{"compound": "phosphorus trifluoride", "space_group": "No. 40", "system": "(100)-plane biaxial strain: +1.5%", "method": "GW (G₀W₀@r²SCAN)", "calculated direct gap Eg,dir [eV]": 10.63}
{"compound": "Fr3YLu2S6", "space_group": "C2/m", "system": "at 4 GPa", "method": "DFT (PBEsol)", "directionally averaged hole effective mass (harmonic mean) [mₑ]": 0.466}
{"compound": "CaIn2Te4", "space_group": "No. 97", "method": "PET-OMat-S (machine-learned potential)", "G_VRH [GPa]": 8.59, "Hill Young's modulus EH [GPa]": 23.01, "stiffness matrix element C11 [GPa]": 27.44, "stiffness matrix element C12 [GPa]": 25.31, "stiffness matrix element C13 [GPa]": 11.83, "stiffness matrix element C33 [GPa]": 66.78}
{"compound": "Ba2SnTe3", "space_group": "No. 15", "system": "(001)-plane biaxial strain: -1.5%", "method": "hybrid DFT (HSE06)", "distance from barium to the furthest atom in its first coordination sphere [Å]": 3.517, "strain perpendicular to the (001) plane [%]": 0.992}
{"compound": "NbCo2Si", "space_group": "No. 225", "method": "DFT (LDA)", "net magnetic moment μ [μ_B/atom]": 0.3}
{"compound": "Hf3ZrS8", "space_group": "No. 166", "system": "using the Hf3VS8 cell parameters", "method": "rev-vdW-DF2", "calculated direct gap Eg,dir [eV]": 0.455}
{"compound": "GaB3N2P2", "system": "sheet, -2% uniaxial strain in its plane, at right angles to a shortest lattice vector", "method": "LAK", "remark": "doubtful: the cell may not be fully relaxed", "valence band maximum below the vacuum level [eV]": 5.4}
{"compound": "WGaP", "space_group": "No. 5", "system": "(001)-plane biaxial strain: +4.5%", "method": "DFT (r2SCAN)", "calculated E_gap [eV]": 0.0}
{"compound": "UAsTe", "space_group": "No. 129", "system": "under biaxial strain of +4.5% in the (001) plane, other dimensions fixed", "measured": "unstrained UAsTe (I4/mmm): saturation moment per atom = 0.43 μB (magnetization)", "method": "MS0", "net magnetic moment μ [μ_B/atom]": 0.8}
{"compound": "CuIn4ScO8", "space_group": "No. 216", "system": "using the CuIn4AlO8 cell parameters", "method": "DFT (r2SCAN)", "remark": "doubtful: the average over energy may be far from the value at the Fermi level itself, and can even change the other way", "mean density of states in a window of roughly ±0.4 eV centred on EF [states/eV per atom]": 0.500}
{"compound": "CuPd4In", "space_group": "No. 65", "method": "DFT (r2SCAN)", "ΔEf [eV per atom]": -0.3}
{"compound": "Ba2HfO4", "space_group": "No. 139", "system": "(110)-plane biaxial strain: +0.5%", "method": "GLLB-SC", "calculated direct gap Eg,dir [eV]": 6.503}
{"compound": "HfAu5", "space_group": "No. 65", "method": "PET-OMat-S (machine-learned potential)", "G_VRH [GPa]": 22.93, "Hill Young's modulus EH [GPa]": 65.11, "Poisson's ratio (Voigt–Reuss–Hill average)": 0.420, "aggregate compressional wave velocity VP [km/s]": 3.080, "aggregate shear-wave velocity VS [km/s]": 1.144, "elastic-constant Debye temperature TD [K]": 146.5}
{"compound": "TaRh2", "space_group": "No. 63", "method": "DFT (r2SCAN)", "lattice parameter a [Å]": 3.808, "lattice constant b [Å]": 12.05, "lattice constant c [Å]": 3.937, "crystallographic density Dx [g/cc]": 14.22, "⟨dNN⟩ [Å]": 2.674}
{"compound": "Ba2Rh2Zn", "space_group": "Immm", "method": "DFT (LDA)", "mean density of states in a window of roughly ±0.2 eV centred on EF [states/eV per atom]": 0.390}
{"compound": "Ni5PtSi3", "space_group": "No. 38", "method": "DFT (r2SCAN)", "mean density of states in a window of roughly ±0.2 eV centred on EF [states/eV per atom]": 0.238}